HSE06 run on Li2Hf3O7 (P-1) finished: mean atomic volume = 12 Å³/atom
HSE06 run on elpasolite Cs2NaInCl6 finished: calculated minimum direct band gap = 4.58 eV [experiment: optical gap = 4.9 eV (powder, UV-vis absorption)]